Simulation summary

| formula | space group | case | method | remark | result | expt. |
|---|---|---|---|---|---|---|
| Ti2ZrHfN4 | Pmmm, orthorhombic | +1.6% biaxial strain in the (010) plane | DFT (PBE) | - | unit-cell parameter a 3.186 Å; unit-cell edge length b 4.402 Å; cell parameter along the c axis 6.378 Å; ρ 7.824 g/cm^3; average nearest-neighbor distance ⟨dNN⟩ 2.202 Å; minimum distance from N to its nearest neighbors 2.201 Å | - |
| Bi3Te2Se | P-3m1, trigonal | - | PET-OMat-S+D3(BJ) (machine-learned potential) | - | shear modulus (VRH average) 17.62 GPa; aggregate Young's modulus Y (VRH) 46.37 GPa; C11 70.94 GPa; C12 30.42 GPa; C13 33.01 GPa; C33 48.56 GPa | - |
| AuCuIn2O4 | C2/m | -1.6% uniaxial strain along [100] | DFT (PBEsol) | doubtful: the gap is so narrow that the bands may be inverted | effective mass of electrons 0.61 m_0 | - |
| GeBi2Se2Te2 | I-4m2 | - | PET-OMAD-S (machine-learned potential) | - | E_form -0.1 eV per atom | - |
| AlInO3 | R3m, rhombohedral | - | PBE+D3(BJ) | - | computed electronic band gap 2.1 eV | - |
| GeSiO4 | Cmmm | +1% uniaxial strain along [100] | DFT (PBE) | - | average volume per atom 9 Å³ per atom | - |
| CrTiTaN3 | P-3m1 | - | DFT-LDA | - | net magnetization 0.3 μ_B/atom | - |
| ZrHf3Se8 | P-42m, tetragonal | - | r2SCAN meta-GGA | - | E_form -1.2 eV per atom | - |
| InGaS3 | R3c | - | DFT (PBEsol) | doubtful: the gap is so narrow that the bands may be crossed or inverted | computed minimum direct band gap 0.210 eV | InGaS3 (P61): band gap = 2.73 eV (imaging spectroscopic ellipsometry) |
| cubic GeTiO3 | - | - | MACE-MPA-0 (machine-learned potential) | - | longitudinal wave velocity of the polycrystalline aggregate 7.060 km/s; vt (polycrystal) 3.550 km/s; Debye characteristic temperature from elastic data 521.1 K | - |
| ZrHfS2Se2 | - | 2D form, +2% biaxial strain in its plane | DFT (PBEsol) | - | computed minimum direct band gap 0.886 eV | - |
| CaSrO2 | Pnma, orthorhombic | - | r2SCAN+D3(BJ) | doubtful: it includes the strain energy of another functional's geometry | E_form -3.1 eV per atom | - |